Computed values

Calculations on WNbS4 in Cm with PBE+D3(BJ) yield a cell volume per atom of 17.8 Å³ per atom.
With PET-OMat-S (machine-learned potential), we obtain for Sn2CSiO8 in C2 a cell volume per atom of 14.2 Å³ per atom.
With PET-MAD-S 1.6 (machine-learned potential), we obtain for NbHfCN in P3m1 a cell volume per atom of 11.4 Å³ per atom.
Calculations on Ni2CoSi6 in I4/mmm (ε_biax = -0.5% in the (110) plane) with GFN1-xTB (tight binding) (remark: doubtful: it relaxed to a cell whose proportions differ from the given one's by over 8%) yield a cell volume per atom of 14.5 Å³ per atom.
Calculations on Cr4MgO8 in F-43m (ε_biax = -1% in the (001) plane) with PBE yield a cell volume per atom of 11.0 Å³ per atom.
With CHGNet 0.3.0+D3(BJ) (machine-learned potential), we obtain for orthorhombic SiSe2 in Ibam (ε_biax = -0.75% in the (001) plane) a cell volume per atom of 25.6 Å³ per atom. When unstrained SiSe2 (Ibam) is measured, the volume is 28.28 Å³/atom (diffraction).
With PBE, we obtain for Al2AsSb in P-4m2 (ε_biax = +2% in the (001) plane) a cell volume per atom of 27.3 Å³ per atom.
With PBEsol, we obtain for MoSiC2 in P3m1 a cell volume per atom of 11.4 Å³ per atom.